{"formula": "Na6CSe", "sg": "R-3m", "xc": "GGA-PBEsol", "atomic volume [Å3/atom]": 26.8}
{"formula": "B1 RbF", "case": "-1% biaxial strain in the (110) plane", "xc": "RPBE+D3", "atomic volume [Å3/atom]": 25.2, "experiment": "unstrained RbF (Fm-3m): volume 22.43 Å³/atom (diffraction)"}
{"formula": "NbTaNa2O6", "sg": "Fm-3m", "case": "+2% uniaxial strain along [110]", "xc": "GGA-PBEsol", "remark": "doubtful", "directionally averaged hole effective mass (harmonic mean) [m0]": 1.611}
{"formula": "RuSi2", "sg": "Fm-3m", "xc": "r²SCAN", "atomic volume [Å3/atom]": 14.9}
{"formula": "TaAg", "sg": "P4/nmm", "xc": "r²SCAN", "density of states N(E) averaged over approximately E_F ± 0.2 eV [states/eV per atom]": 0.786, "average v_F [10⁵ m/s]": 4.231}
{"formula": "matlockite-type SrFCl", "case": "+1.5% uniaxial strain along [100]", "xc": "GGA-PBEsol", "directionally averaged hole effective mass (harmonic mean) [m0]": 1.489, "total energy per atom referenced to zero strain [meV per atom]": 0.808, "uniaxial stress (+ tensile, − compressive) [GPa]": 1.014}
{"formula": "tetragonal TiBaO3", "xc": "GGA-PBEsol", "cell length a [angstrom]": 3.955, "unit cell dimension c [angstrom]": 4.045, "volumetric mass density [g cm⁻³]": 6.119, "mean nearest-neighbor separation [angstrom]": 2.083, "minimum distance from Ba to its nearest neighbors [angstrom]": 2.774, "longest Ba–neighbour distance in the first coordination sphere [angstrom]": 2.885, "experiment": "a = 3.99, c = 4.03 Å (tetragonal perovskite), density 5.9 g/cm³"}
{"formula": "As4P3Br3", "case": "sheet, -2.4% uniaxial strain along a shortest lattice vector", "xc": "GGA-PBE", "remark": "doubtful", "electron affinity χ [eV]": 4.36}
{"formula": "Hf3Co2Si3", "sg": "Cmcm", "xc": "GGA-PBE", "maximum site-projected spin moment [Bohr magnetons]": 0.160}
{"formula": "TaTe2", "case": "sheet", "xc": "GGA-PBEsol", "density of states N(E) averaged over approximately E_F ± 0.2 eV [states/eV per atom]": 0.986, "average in-plane Young's modulus of the sheet [N/m]": 63.73}
{"formula": "Pt2Co3Mn3", "sg": "P4mm", "case": "-1% biaxial strain in the (001) plane", "xc": "GGA-PBE", "remark": "not the ground state; doubtful", "density of states N(E) averaged over approximately E_F ± 0.2 eV [states/eV per atom]": 0.868, "total energy per atom referenced to zero strain [meV per atom]": 1.736}
{"formula": "Ni4SiGe3", "sg": "P21/m", "xc": "PET-OMat-S (machine-learned potential)", "bulk modulus B [GPa]": 139}